PET-OMat-S (machine-learned potential) predicts that GdHgPb [P6_3/mmc] has a minimum optical phonon frequency ω_min at the Γ point (imaginary modes negative) of -40.50 1/cm.

DFT-PBEsol gives RuSi [P63/mmc] (at 4.5 GPa) (remark: doubtful) an average electron speed at the Fermi level of 2.504 10⁵ m/s.

DFT-PBEsol predicts that a nanosheet of WMoS4 has a conduction band minimum below the vacuum level of 4.04 eV.

CHGNet 0.3.0 (machine-learned potential) gives beta-MoGe2 [I4/mmm] ((001) in-plane biaxial strain of +0.5%) a cell volume per atom of 15.5 Å^3/atom. Experiment gives unstrained MoGe2 (Pnma) a volume of 15.65 Å³/atom (diffraction).

DFT-r2SCAN predicts that TaN [P6_3mc] (remark: without LO-TO splitting) has a highest-frequency Γ mode without LO–TO splitting of 660 1/cm.

optB88-vdW gives SrCd2As2 [P-3m1] (uniaxial strain ∥ [1-100]: +2%) a strain energy of 2.591 meV/atom and an applied uniaxial stress (σ > 0 for tension) of 1.565 GPa.

vdW-DF-cx predicts that TaNb3Si3Ge [Pm] (remark: doubtful: the cells may differ in a second way, such as a distortion that only some of them made, so their differences needn't come from the stated change) has a formation energy from the elements of -0.35 eV per atom.

DFT-PBE gives Sr3HfTi2O9 [P4/mmm] (remark: doubtful: it includes the strain energy of another functional's geometry) a formation energy from the elements of -3.15 eV per atom.

DFT (LDA) predicts that SnSi4C5 [P3m1] has a theoretical smallest direct gap of 2.317 eV.

DFT-PBEsol gives Cs2S3 [Cmc2_1] (strained +5.4% in shear between [010] and [001]) a strain energy of 1.991 meV/atom and a shear stress of 0.359 GPa.

MACE-MPA-0 (machine-learned potential) gives Ge2COS [Cc] (+0.75% biaxial strain in the (001) plane) a cell volume per atom of 18.0 Å^3/atom.

DFT-PBEsol gives CaCuOSe [Pmmm] (on the lattice of CaCuOS) a nearest-neighbor distance averaged over all atoms of 2.228 Å and a mean distance between the selenium site and the 2 closest atoms of 2.198 Å.

DFT-r2SCAN gives MoVN2 [P4/mmm] (at 2.5 GPa) a DOS within ~0.2 eV of EF of 0.736 states/eV per atom.

DFT-PBEsol gives In5P4As [Cm] a theoretical bandgap of 0.34 eV.

AM05 gives In5B2P4As3 [R3m] (remark: doubtful: it includes the strain energy of another functional's geometry) a formation energy from the elements of 0.17 eV per atom.

DFT-PBE gives akimotoite (MgSiO3) ((0001) in-plane biaxial strain of -1%) a cell volume per atom of 9.0 Å^3/atom. Experiment gives unstrained MgSiO3 (R-3) a volume of 8.75 Å³/atom (diffraction).